monoclinic CaKSbBr2Cl4 [C2, no. 5]
functional: DFT (LDA)
remark: doubtful
electron effective mass: 1.45 mₑ

rhombohedral Hf5C4O [R-3m, no. 166]
functional: DFT (r2SCAN)
mean density of states in a window of roughly ±0.2 eV centred on EF: 0.264 states/eV per atom

tetragonal Ga5PSb4 [I-4, no. 82], under 3 GPa pressure
functional: DFT (r2SCAN)
modulus of rigidity (Hill average): 40.18 GPa
VRH-averaged elastic modulus E: 101.6 GPa
elastic constant C11: 117.2 GPa
elastic constant C12: 44.34 GPa
elastic constant C13: 53.46 GPa

HP3-SiS2
functional: DFT (LDA)
harmonic mean of the directional hole effective masses: 1.121 mₑ

orthorhombic Co2B [Fddd, no. 70], in the ferromagnetic phase
functional: DFT (r2SCAN)
E_f: -0.21 eV per atom

trigonal Ga3PAs2 [P-3m1, no. 164]
functional: PBEsol+D3
E_f: -0.09 eV per atom

CdPbO3 [R-3]
functional: SevenNet-0 (machine-learned potential)
modulus of rigidity (Hill average): 33.82 GPa
VRH-averaged elastic modulus E: 91.81 GPa
elastic constant C11: 185.9 GPa
elastic constant C12: 106.1 GPa
elastic constant C13: 72.13 GPa
elastic constant C33: 127.2 GPa

rhombohedral S, (0001) biaxial strain, ε = +1.5%
functional: DSH
calculated min. direct gap: 4.410 eV

delafossite ScCuO2 [R-3m]
functional: vdW-DF-cx
modulus of rigidity (Hill average): 45.68 GPa
VRH-averaged elastic modulus E: 124.0 GPa
elastic constant C11: 214.0 GPa
elastic constant C12: 69.92 GPa
elastic constant C13: 103.1 GPa

cubic MgBa2SO6 [Fm-3m, no. 225]
functional: DFT (LDA)
volume: 11.4 Å^3/atom

tetragonal Pd6MnTa [P4/mmm, no. 123]
functional: DFT (LDA)
net magnetic moment μ: 0.56 Bohr magnetons per atom

monoclinic Bi3SbO2S4 [Cm, no. 8], under 1.5 GPa pressure
functional: DFT (PBEsol)
electron effective mass: 0.24 mₑ

AgTe2O5 [C2/c]
functional: rev-vdW-DF2
E_f: -0.92 eV per atom

tetragonal AlNa2H5 [P4/mmm, no. 123], (110) biaxial strain, ε = +1.2%
functional: SevenNet-0 (machine-learned potential)
volume: 12.1 Å^3/atom

orthorhombic Al3Cu2NiZrSc2 [Amm2, no. 38], (100) biaxial strain, ε = +0.75%
functional: DFT (PBEsol)
mean density of states in a window of roughly ±0.2 eV centred on EF: 0.543 states/eV per atom
strain energy: 0.126 meV per atom
mean biaxial stress (tension positive): 0.522 GPa

monoclinic ZrAl2BaO6 [P21/c, no. 14]
functional: rigid-ion Morse (force field)
remark: without LO-TO splitting
highest phonon wavenumber at q = 0 (without LO–TO splitting): 942 1/cm

cubic SnNiAg [F-43m, no. 216]
functional: DFT (r2SCAN)
E_f: 0.04 eV per atom

orthorhombic Ga3Ir3NbTa2 [Ama2, no. 40]
functional: DFT (LDA)
remark: doubtful: it includes the strain energy of another functional's geometry
E_f: -0.57 eV per atom

orthorhombic Au2PbGeO4 [I222, no. 23]
functional: DFT (LDA)
remark: doubtful: it includes the strain energy of another functional's geometry
E_f: -0.86 eV per atom

trigonal NiZn2Li3Na3O6 [P31m, no. 157]
functional: vdW-DF2
remark: doubtful: the average over energy may be far from the value at the Fermi level itself, and can even change the other way
mean density of states in a window of roughly ±0.4 eV centred on EF: 0.228 states/eV per atom

VGe2 [P6222]
functional: DFT (PBEsol)
mean density of states in a window of roughly ±0.2 eV centred on EF: 0.629 states/eV per atom

CsCl-type IrTi
functional: AM05
R at 589 nm: 45.70 %
index of refraction n for 589 nm light: 3.865
extinction coefficient at 589 nm: 2.192
index of refraction n for 193 nm light: 1.123
extinction coefficient at 193 nm: 2.586

cubic Zn4CoY [F-43m, no. 216]
functional: MACE-MPA-0 (machine-learned potential)
lowest ω_opt(Γ) (< 0 if imaginary): 73.58 1/cm

cubic RuNb7 [Im-3m, no. 229]
functional: DFT (PBEsol)
lowest ω_opt(Γ) (< 0 if imaginary): 106.8 1/cm

tetragonal CaTiO3 [I4/mcm]
functional: WC
calculated band gap Eg: 2.31 eV
measured: CaTiO3 (Pnma): band gap = 3.51 eV (powder, 295 K, UV-vis)

Rh2Ga2Ge [P-3m1]
functional: DFT (PBEsol)
E_f: -0.52 eV per atom

trigonal Li2C2N2TeSe [P3m1, no. 156]
functional: LAK
remark: doubtful: it includes the strain energy of another functional's geometry
E_f: -0.26 eV per atom

monoclinic C2H3AuClN [P21/m, no. 11], under 2 GPa pressure
functional: SevenNet-l3i5+D3(BJ) (machine-learned potential)
remark: without LO-TO splitting
highest phonon wavenumber at q = 0 (without LO–TO splitting): 3002 1/cm

cubic Hf4BN3 [Pm-3m, no. 221]
functional: DFT (PBEsol)
incompressibility: 260 GPa

KNaNb2O6 [Cm]
functional: MACE-MPA-0 (machine-learned potential)
remark: doubtful
incompressibility: 81 GPa
measured: KNaNb2O6 (alloy, Amm2): bulk modulus = 120.3 GPa (98% dense, resonant ultrasound spectroscopy)

LaZr [Pm-3m]
functional: DFT (PBEsol)
volume: 26.7 Å^3/atom

hexagonal Pd2AsTe [P-6m2, no. 187]
functional: PBEsol+DMFT
largest lasting magnetic moment of any d shell in the paramagnetic regime: 0.030 Bohr magnetons
maximum instantaneous local moment of a d shell: 0.782 Bohr magnetons
QP mass enhancement: 1.030